Q: What does HSEsol give for rock-salt NbC?
A: The magnetic moment is 0.00 μB/atom.

Experimentally, Eu (bcc, Im-3m) has a Debye temperature of 127 K.
Q: What does AM05 give for Eu (Im-3m)?
A: The longitudinal sound velocity is 2.11 km/s, the transverse speed of sound is 1.24 km/s and the Debye temperature θ_D is 113 K.

Experimentally, Si (Fd-3m) has a longitudinal speed of sound of 9.04 km/s, a transverse speed of sound of 5.5 km/s and a Debye temperature of 645 K (compiled low-temperature limit).
Task: estimate the rev-vdW-DF2 result for c-Si.
Answer: longitudinal sound velocity 8.69 km/s, transverse speed of sound 5.22 km/s and Debye temperature θ_D 627 K

Task: estimate the r2SCANh result for sillenite Bi12GeO20.
Answer: calculated minimum vertical gap between the valence and conduction bands 4.00 eV